Computed values

Ba₄Sr₃MgGe₄ (Pm, no. 6) | r2SCAN0 | calculated band-gap energy: 1.25 eV
CaPt₂Al (P4/mmm, no. 123) | rSCAN | calculated band-gap energy: 0.00 eV
C₄H₇BrINS₂ (Cc, no. 9), at 6 GPa | TASK | calculated band-gap energy: 2.96 eV
Fe6InSb (P4/mmm), +3.6% biaxial strain in the (001) plane, other dimensions held | HSE12 | calculated band-gap energy: 0.00 eV
K6ZnCdH10 (I-42m) | PBEsol | calculated band-gap energy: 3.43 eV
SbAs₃Se₆ (P2₁/m, no. 11), +1.6% uniaxial strain along [100], other dimensions held | HSE06+D3 | calculated band-gap energy: 0.95 eV
paraelectric lithium metatantalate | HSE06 | calculated band-gap energy: 4.76 eV [lab value: LiTaO3 (R3c): band gap 4.71 eV (UV absorption edge)]
FeGaO4 (I41md), +1.6% biaxial strain in the (001) plane, other dimensions held | r2SCAN (remark: doubtful: the gap is so narrow that the bands may be crossed or inverted) | calculated band-gap energy: 0.03 eV
tetragonal Heusler MnRh₂Sb | PBEsol+DMFT | calculated band-gap energy: 0.00 eV
zinc-blende magnesium telluride | revPBE0 | calculated band-gap energy: 4.04 eV [lab value: band gap 3.5 eV (quoted in the Experimental column of Table 1)]
Hf₂CrMn (Fm-3m, no. 225), -1% uniaxial strain along [111] | HSE06 | calculated band-gap energy: 0.00 eV
Hf₂Mn (I4/mmm, no. 139) | HSE06 | calculated band-gap energy: 0.00 eV
BaLiBi (P6₃/mmc, no. 194), +3.6% shear strain between [0001] and [1-100] | GW (G0W0 from HSE06) | calculated band-gap energy: 1.32 eV
SrAgAl₃Ga₃ (P4mm, no. 99), -1% biaxial strain in the (100) plane | HSE06 | calculated band-gap energy: 0.00 eV
vanadium(IV) telluride (P6₃mc, no. 186), +0.75% biaxial strain in the (0001) plane | HSE06 | calculated band-gap energy: 0.00 eV
Nb₃Cr₅ (Cmmm, no. 65), on the lattice of V3Cr5 | r2SCAN | calculated band-gap energy: 0.00 eV
PtCuF6 (R-3), at 4 GPa | PBEsol | calculated band-gap energy: 0.00 eV
SbS2 (C2/m) | r2SCAN+rVV10 | calculated band-gap energy: 1.01 eV
SnIBr₂ (C2/m, no. 12), -1% biaxial strain in the (001) plane | r2SCANh | calculated band-gap energy: 2.90 eV
α-tungsten(VI) chloride, at 3 GPa | rev-vdW-DF2 | calculated band-gap energy: 1.31 eV
Pb₂SnS₃ (Amm2, no. 38) | r2SCAN+rVV10 | calculated band-gap energy: 0.90 eV
titanium aluminium carbide 312 (P6₃/mmc, no. 194), -3% biaxial strain in the (11-20) plane | r2SCAN | calculated band-gap energy: 0.00 eV [lab value: unstrained Ti3AlC2 (MAX phase, P63/mmc): band gap 0 eV (a metal, no gap)]
ZnGaNO (Pca2₁, no. 29) | r2SCAN | calculated band-gap energy: 1.70 eV
Ca₃Al₃Sn₂NbO₁₄ (P321, no. 150) | HSE06 | calculated band-gap energy: 4.86 eV
La3Cd2Sn4 (C2/m) | HSE06 | calculated band-gap energy: 0.00 eV
Ca₂LaAgSe₄ (Cmmm, no. 65) | HSE06 | calculated band-gap energy: 2.58 eV
ordered Sn₀.₅Si₀.₅C₃ (Amm2, no. 38), +1% uniaxial strain along [010] | r2SCAN+rVV10 | calculated band-gap energy: 0.00 eV
Ti₂ZnN MAX phase, +1% biaxial strain in the (0001) plane | r2SCAN | calculated band-gap energy: 0.00 eV
C₂CdN₂Se₂ (P2₁/c, no. 14) | DD-RSH-CAM | calculated band-gap energy: 4.74 eV
La₄GeAsTe₂ (P2/m, no. 10) | rMS-RPBEl | calculated band-gap energy: 0.00 eV
MgGeO3 (P21/m), at 3 GPa | DD-RSH-CAM | calculated band-gap energy: 7.38 eV [lab value: MgGeO3 (Pbca) at ambient pressure: optical gap 5.68 eV (polycrystal, 295 K, diffuse reflectance)]
Lu₃ScGe₄ (Cm, no. 8), +2% biaxial strain in the (010) plane, other dimensions held | HSE12 | calculated band-gap energy: 0.00 eV